{"compound": "Cs2SrMnBr6", "space_group": "P-3m1", "method": "HISS", "electron effective mass [m0]": 0.38}
{"compound": "YCr6Ge6", "space_group": "P6/mmm", "system": "(10-11) surface, 11.6 Å film", "method": "PBEsol", "E_surf [J/m2]": 2.0}
{"compound": "Rh9Co2Zn", "space_group": "P4/mmm", "method": "HSE06", "highest spin magnetic moment among all atomic sites [μB]": 2.441}
{"compound": "Ru3PtGa4", "space_group": "R-3m", "system": "(10-10) surface, 4.9 Å film", "method": "PBEsol", "N(E) within ~0.2 eV of EF [states/eV per atom]": 1.081}
{"compound": "Na2CdSnCl6", "space_group": "R3", "system": "S_{Cl} center (site 1 of 2), 1/24 substitution", "method": "HSE06", "lattice parameter along the a axis [angstrom]": 6.985, "c-axis length [angstrom]": 18.79, "average of the 4 shortest interatomic distances from the doping site [angstrom]": 2.640, "relative change in mean atomic volume [%]": -0.562}
{"compound": "NbAsSe5", "space_group": "P21/m", "system": "sheet, 1 layer", "method": "r2SCAN+D3(BJ)", "average nearest-neighbor distance [angstrom]": 2.498, "thickness excluding van der Waals radii [angstrom]": 7.597, "lattice parameter along the a axis [angstrom]": 3.584, "lattice constant b [angstrom]": 10.76}
{"compound": "CsCaInBr6", "space_group": "P312", "system": "(11-20) face, film thickness 14.4 Å", "method": "mBEEF", "valence band maximum below the vacuum level [eV]": 7.2}
{"compound": "MgC2", "system": "(110) film, thickness of about 14 Å, with substitution of the outermost C by Si", "method": "PBEsol", "average nearest-neighbor distance [angstrom]": 1.614, "thickness excluding van der Waals radii [angstrom]": 13.67, "distance from a substituted site to the nearest host atom in the film [angstrom]": 1.704}
{"compound": "FePt4", "space_group": "I4/m", "system": "(110) surface, 8.7 Å film", "method": "MEAM (force field)", "E_surf [J/m2]": 2.7}
{"compound": "GaGeSe", "space_group": "R-3m", "system": "sheet, 1 layer", "method": "r2SCAN+D3(BJ)", "formation enthalpy [eV/atom]": -0.4}
{"compound": "GeO2", "space_group": "C2/m", "measured": "GeO2 (P42/mnm): volume = 9.22 Å³/atom (diffraction)", "method": "HSE06", "atomic volume [A^3/atom]": 10}
{"compound": "PbSe3", "space_group": "Pnma", "system": "V_{Se} (q = 0) center (2-fold site), supercell size: 32 atoms", "method": "HSE06", "computed largest spacing between adjacent energy levels near the Fermi level [eV]": 0.485, "computed HOMO-LUMO gap [eV]": 0.000}
{"compound": "Mg2CdS2Se", "space_group": "Cmc21", "system": "(010) surface, 10.7 Å film", "method": "SCAN", "remark": "doubtful: it includes the strain energy of another functional's geometry", "E_surf [J/m2]": 0.5}
{"compound": "NbNiSi", "space_group": "Pnma", "system": "(001) face, film thickness 10.5 Å", "method": "SG4", "remark": "doubtful: it includes the strain energy of another functional's geometry", "E_surf [J/m2]": 3.1}
{"compound": "MgCd2Hg2S5", "space_group": "Imm2", "system": "(100) face, film thickness 6.2 Å", "method": "r2SCAN", "average nearest-neighbor distance [angstrom]": 2.472, "film thickness measured between the outermost atomic centers [angstrom]": 4.547, "shortest nearest-neighbor distance [angstrom]": 2.376}
{"compound": "Ag4BiSb", "space_group": "F-43m", "system": "Ag_{Sb} (q = 0) center, supercell size: 48 atoms, reference: pure elements", "method": "r2SCAN", "remark": "doubtful", "defect formation enthalpy ΔHf [eV]": -0.5}
{"compound": "Ti3Co2Au3", "space_group": "P-62m", "system": "(10-10) face, film thickness 5.9 Å", "method": "HSE06", "remark": "doubtful: it includes the strain energy of another functional's geometry", "E_surf [J/m2]": 2.5}
{"compound": "D019 WIr3", "space_group": "P63/mmc", "system": "Ru_{Ir} center, 1/18 substitution", "method": "HSE06", "energy of substitution [eV]": -0.1}
{"compound": "SrCoSi", "space_group": "P4/nmm", "system": "(100) surface, 7.7 Å film", "method": "r2SCAN+rVV10", "work function Φ [eV]": 3.3}
{"compound": "A15 V3Au", "space_group": "Pm-3n", "system": "Na_{Au} center, 1/8 substitution", "method": "M11-L", "N(E) within ~0.4 eV of EF [states/eV per atom]": 1.353}
{"compound": "YCu3Al2", "space_group": "P6/mmm", "system": "V_{Al} (q = 0) center, supercell size: 54 atoms, reference: pure elements", "method": "r2SCAN+SOC", "remark": "doubtful: it includes the strain energy of another functional's geometry", "defect formation enthalpy ΔHf [eV]": 1.9}
{"compound": "Ta4VMoC4", "space_group": "P-1", "system": "Sc_{Ta} center (site 2 of 2), 1/12 substitution", "method": "r2SCAN", "lattice parameter along the a axis [angstrom]": 3.113, "lattice constant b [angstrom]": 5.399, "c-axis length [angstrom]": 7.512, "average of the 3 shortest interatomic distances from the doping site [angstrom]": 2.199, "relative change in mean atomic volume [%]": 0.758}
{"compound": "Zr3AlN", "space_group": "Cmcm", "system": "(110) face, film thickness 12.8 Å", "method": "HSE06", "N(E) within ~0.2 eV of EF [states/eV per atom]": 0.562}
{"compound": "TiTe", "space_group": "I41md", "system": "Te_{i} (q = 0) center, 36-site supercell, μ_Te at the Te-rich limit", "method": "r2SCAN", "defect formation enthalpy ΔHf [eV]": 5.4}